Within MS2, ordered Mg0.5Hg0.5Se (P-4m2) is found to have a cell volume per atom of 28 Å3/atom. NiWO4 (P2/c) was studied in PW91, where its effective mass of electrons equals 0.95 m_0. Within r2SCAN, BaPbRu2O6 (I-42m) is found to have a net spin moment of 0.4 μ_B/atom. Within WC, a sheet of SbBiSe2Te (remark: doubtful) is found to have a conduction band minimum below the vacuum level of 4.4 eV. MnAl4 (Im-3m) was studied in LDA, where its cell volume per atom equals 17 Å3/atom. TaZn2 (Fd-3m) was studied in PBEsol, where its cell volume per atom equals 14 Å3/atom. In the lab, Pt (Fm-3m) shows a shear modulus of 60.9 GPa (annealed), a Young's modulus of 173 GPa (fcc, 293 K), a C11 of 358 GPa (fcc) and a C12 of 251 GPa (cubic, single crystal, 298 K). Within PBEsol, platinum is found to have a mean density of states in a window of roughly ±0.2 eV centred on EF of 1.767 states/eV per atom, a mean carrier speed at the Fermi energy of 4.371 10⁵ m/s, a GH of 66.45 GPa, a VRH Young's modulus of 185.2 GPa, a C11 of 361.0 GPa and a C12 of 254.9 GPa. ordered Hf0.5Zr0.5S2 (Pc) was studied in PBEsol, where its crystal density equals 5.613 g/cm3, its ⟨dNN⟩ equals 2.516 Å, its unit cell dimension a equals 6.009 Å, its unit cell dimension b equals 6.325 Å, its lattice parameter c equals 6.273 Å and its conventional-cell β equals 99.05 degrees. In experiments on BN (P63/mmc), the Young's modulus is 33.9 GPa (hexagonal, ceramic, 297 K, hot-pressed, 97% BN, perpendicular to molding pressure) and the Poisson's ratio is 0.3 (hexagonal (h-BN)). In experiments on BN (cubic (c-BN), F-43m), the shear modulus is 405 GPa. Within LDA, boron nitride (P63/mmc) is found to have a GH of 100.6 GPa, a VRH Young's modulus of 248.2 GPa and a Poisson's ratio from the Hill-averaged bulk and shear moduli of 0.233. Within PET-OMAD-S (machine-learned potential), Mg3SnSe2Te2 (Pmmm) (uniaxially strained by +2.25% along [001], zero transverse strain) is found to have a strain energy Es of 3.575 meV/atom and a uniaxial stress σ (positive in tension) of 2.025 GPa. Measurements on unstrained BaSnO3 (cubic perovskite, Pm-3m) find a smallest direct gap of 3.57 eV (single crystal, 300 K, STEM-EELS). BaSnO3 (Cmmm) (on the lattice of PbSnO3) was studied in GW (G0W0 from PBE), where its computed minimum direct band gap equals 2.175 eV. Within PBEsol, InAlSn4As2 (P-6m2) (remark: doubtful) is found to have an electronic DOS g(EF) of 0.517 states/eV per atom. rhombohedral chromium tribromide (-1.5% (0001) biaxial strain, out-of-plane dimension fixed) was studied in rev-vdW-DF2, where its ⟨dNN⟩ equals 2.493 Å, its minimum distance from Cr to its nearest neighbors equals 2.493 Å and its longest center-to-vertex distance in the Cr coordination polyhedron equals 2.494 Å. Al6As5Sb (Cm) was studied in WC, where its formation enthalpy equals -0.4 eV per atom. Hf2TiSnS8 (Cm) ((100) plane strained biaxially by +3%) was studied in PBE+D3(BJ) (remark: doubtful: the gap is so narrow that the bands may be inverted), where its effective mass of electrons equals 0.58 m_0. ordered AlP0.875Sb0.125 (Cm) was studied in PBE, where its formation enthalpy equals -0.5 eV per atom.